ScW2N5 (R32) by r²SCAN → volume per atom 16.2 Å³/atom
YNi2C2 (P4/nmm) by r²SCAN → volume per atom 11.8 Å³/atom
BiSc2O5 (Cc) by r2SCAN+rVV10 → volume per atom 12.8 Å³/atom
Na4MoSe5 (P-1) by r²SCAN → volume per atom 24.1 Å³/atom
BaZrNbSe5 (P-1) by r²SCAN → volume per atom 27.8 Å³/atom
RuO(PO4) (C2/c) by r²SCAN → volume per atom 12.1 Å³/atom
AuSn5Ge (P3m1), nonmagnetic calculation by r²SCAN → volume per atom 29.9 Å³/atom
YZr2Te3 (P-6m2) by r2SCAN+rVV10 → volume per atom 25.6 Å³/atom
TaMoSe4 (P-1) by r2SCAN+rVV10 → volume per atom 22.2 Å³/atom
Cs2KOsO6 (Fmm2) by HSE → volume per atom 19.1 Å³/atom
Ga5C (C2) by r²SCAN → volume per atom 17.6 Å³/atom
Ca4Y4Mn2Fe3Zr3O24 (Cc) by r²SCAN → volume per atom 11.8 Å³/atom
HfGeO4 (I41/a) by r²SCAN → volume per atom 10.3 Å³/atom; vs experimental value: volume 10.34 Å³/atom (diffraction)
ZnRh2SnO6 (C2/m) by r2SCAN+rVV10 → volume per atom 11.4 Å³/atom
ordered Sb2Se2.5S0.5 (P21/m) by r2SCAN+rVV10 → volume per atom 27.1 Å³/atom
In5Ge3 (P-4m2) by r²SCAN → volume per atom 25.3 Å³/atom
RhTaO4 (I41md) by r²SCAN → volume per atom 11.2 Å³/atom
Cr4Ti5Si3O20 (P1) by r2SCAN+U → volume per atom 10.7 Å³/atom
In2C (P2) by r²SCAN → volume per atom 21.6 Å³/atom
CrZn3P4 (Pc) by r2SCAN+rVV10 → volume per atom 16.9 Å³/atom
NdCuO3 (Pnma) by r2SCAN+U → volume per atom 12.3 Å³/atom
HfTi3O5 (P21) by r2SCAN+U → volume per atom 11.4 Å³/atom
CaNiAu5As3 (Pm), nonmagnetic calculation by r²SCAN → volume per atom 18.7 Å³/atom
Sc2Te2S (P21/m) by r2SCAN+rVV10 → volume per atom 26.3 Å³/atom